Computed values

Crystal & Space group & System & Method & Remark & Calculated band gap [eV] & measured \\
\hline
WNiSi & - & (001)-oriented film, thickness ≈ 10 Å, indices referred to the ordered cell, Ti substituted for the outermost W & HSEsol & - & 0.0 & - \\
orthorhombic Hf2Zr4FeSn2 & Amm2, no. 38 & - & r2SCAN+rVV10 & - & 0.0 & - \\
tetragonal Sc5PtAu4 & P4/mmm, no. 123 & (110) surface plane, 7.1-Å-thick slab & r²SCAN & - & 0.0 & - \\
tetragonal Nb5Te4 & I4/m, no. 87 & (110) surface plane, 7.3-Å-thick slab & SOGGA & - & 0.0 & - \\
trigonal KAsSeO6 & P312, no. 149 & (11-20) surface plane, 7.3-Å-thick slab & MS-B86bl & - & 2.9 & - \\
PtIn5 & I4/mcm & (110) surface, 10.5 Å film & HISS & - & 0.0 & - \\
tetragonal BaScP & P4/nmm, no. 129 & - & r2SCAN+SOC & - & 0.0 & - \\
cubic HfFeRhAl & F-43m, no. 216 & - & PBEsol+SOC & - & 0.0 & - \\
V4SiSe8 & F-43m & - & HSE & - & 0.0 & - \\
MgZnSi2O6 & C2/c & - & r2SCAN+rVV10 & - & 4.7 & - \\
rhombohedral chromium silicon tritelluride (CrSiTe3) & R-3, no. 148 & nanosheet, 2 layers thick & LDA & doubtful: the k-points may have missed a band edge, or a crossing of bands & 0.5 & bulk CrSiTe3 (layered rhombohedral R-3): band gap = 0.4 eV (single crystal, 300 K, UV-visible absorption) \\
BaSrSi & Pnma & (100) surface, 8.4 Å film & GGA-PBEsol & doubtful: the gap is so narrow that the bands may be crossed or inverted & 0.1 & - \\